DFT results

According to MS2, Cu3Ba2O4Cl2 (space group #139) has a V/N of 19 Å3/atom. When it is measured, the volume is 19.10 Å³/atom (diffraction).
At the RPBE level, halite (sodium chloride) shows a V/N of 25 Å3/atom. Experiment gives it a volume of 22.43 Å³/atom (diffraction).
At the vdW-DF2 level, B2 ScRh (space group Pm-3m) shows an enthalpy of formation of -1.1 eV per atom. As measured, it has a formation enthalpy of -189 kJ/mol (powder, direct synthesis calorimetry).
According to RPBE, delta-molybdenum mononitride (space group #186) has an a of 5.776 Å and a lattice parameter c of 5.686 Å. Experimentally, MoN (P63mc) has a = 5.725, c = 5.608 Å (hexagonal, N superlattice).
According to r²SCAN, lithium nitrate (LiNO3) (space group #167) has a V/N of 10 Å3/atom.
According to BLYP, blythite (Mn5Si3O12) has a Mn spin moment of 4.32 μB.
At the revPBE+D3 level, fcc Ir (space group Fm-3m) shows an elastic stiffness constant C33 of 650 GPa, an elastic stiffness constant C44 of 297 GPa and an elastic stiffness constant C66 of 297 GPa. In the lab, Ir (Fm-3m) shows a C44 of 256 GPa (single crystal, 300 K).
According to PET-MAD, Reuss's bound at 300 K, on a structure that the potential relaxed and DFT didn't, hcp rhenium (space group #194) has a B0 of 242 GPa. Experimentally, Re (P63/mmc) has a bulk modulus of 366.9 GPa (single crystal, 298 K, Reuss value from single-crystal elastic constants).